First-principles data

compound, space group, system, functional, remark, top zone-centre optical mode [cm-1], measured
CuBSSe, "Cc, monoclinic", -, PBE0, without LO-TO splitting, 666, -
TaCoGe, "P4/nmm, tetragonal", +1.5% uniaxial strain along [001], DFT-PBEsol, without LO-TO splitting, 325, -
NbW2C2N, "Amm2, orthorhombic", -, PET-OMat-S (machine-learned potential), without LO-TO splitting, 662, -
Mg2Hg2Se3Te, "P3m1, trigonal", -, DFT-PBEsol, without LO-TO splitting, 302, -
HfTiInAl, "P4mm, tetragonal", -, HSEsol, without LO-TO splitting, 317, -
cubic scandium mononitride, -, -3% biaxial strain in the (110) plane, DFT-HSE06, without LO-TO splitting, 405, "ScN (Fm-3m): highest zone-centre phonon 340.7 cm⁻¹ (film, spectroscopic ellipsometry)"
LaPt3Al2, "P6/mmm, hexagonal", +2.25% shear strain between [0001] and [11-20], DFT-HSE06, without LO-TO splitting, 373, -
MgY4Se7, Cm, +3% uniaxial strain along [010], DFT-PBEsol, without LO-TO splitting, 253, -
FeNi2Te4, "C2/m, monoclinic", "+3% biaxial strain in the (001) plane, other dimensions held", DFT-PBEsol, without LO-TO splitting, 192, -
Cd6SeS3Te2, C2, +2.4% shear strain between [100] and [010], PET-OMAD-S+D3(BJ) (machine-learned potential), without LO-TO splitting, 284, -
CdZn3Se3Te, "P3m1, trigonal", -, PET-OMat-S (machine-learned potential), without LO-TO splitting, 211, -
Sr2IrBiO6, "P-1, triclinic", -, DFT-PBEsol, not the ground state; without LO-TO splitting, 631, -
Zr6Al2GaC3, "C2/m, monoclinic", -1% biaxial strain in the (001) plane, DFT-PBEsol, without LO-TO splitting, 608, -
NiWF6, "R-3, rhombohedral", -, DFT-PBEsol, without LO-TO splitting, 571, -
ScSeF, "C2/m, monoclinic", "+2.25% biaxial strain in the (001) plane, other dimensions held", HSE06+D3, without LO-TO splitting, 357, -
O1-nickel dioxide, -, +3.6% shear strain between [1-100] and [0001], r2SCAN+D3(BJ), without LO-TO splitting, 683, -